First-principles data

tetragonal LuSi₂NbO₈ (#119) by LDA → electron effective mass m* 1.98 mₑ
monoclinic Ag₃Cu₃AlSn (#6), +1.2% (001) biaxial strain by MACE-MPA-0 (machine-learned potential) → E_strained − E_unstrained 0.704 meV per atom, average of the two in-plane principal stresses (tension taken as positive) 0.611 GPa
Si7C4Ge3 (Cm) by PBE+D3 → calculated VBM–CBM gap 0.0 eV
tetragonal CoNi₃Ge₂Si₂ (#99), ε_[001] = -1.6%, uniaxial by PBEsol → DOS within ~0.2 eV of EF 0.227 states/eV per atom, E_strained − E_unstrained 3.026 meV per atom, uniaxial normal stress (compression negative) -5.050 GPa
orthorhombic ordered W₀.₅Mo₀.₅ (#67), +2% (010) biaxial strain by r²SCAN → lowest zone-centre optic mode frequency (negative when imaginary) 94.26 cm⁻¹
4H-SiC (#186), -3% (0001) biaxial strain by PBE (remark: without LO-TO splitting) → maximum zone-center phonon frequency (no LO-TO splitting) 927 cm⁻¹ [lab value: unstrained SiC (3-layer polytype, F-43m): highest zone-centre phonon = 795 cm⁻¹ (Raman)]
tetragonal Cu₂PbGeS₄ (#82) by r²SCAN → electron effective mass m* 0.49 mₑ
trigonal TaVN₂ (#156), at 4.5 gigapascals by LAK → calculated VBM–CBM gap 0.0 eV
monoclinic In₃Ga₃S₂Se₄ (#8), -2.25% (001) biaxial strain by PBE+D3(BJ) → calculated Eg (direct) 0.499 eV
cubic Sc₃La (#225) by vdW-DF-cx → heat of formation 0.1 eV atom⁻¹
Fe2SbCl, sheet by PBE (remark: doubtful) → work function Φ 4.9 eV
Hf3MoC4 (R-3m), +2.25% biaxial strain in the (0001) plane by PBEsol → DOS within ~0.2 eV of EF 0.215 states/eV per atom, E_strained − E_unstrained 19.68 meV per atom, average of the two in-plane principal stresses (tension taken as positive) 11.74 GPa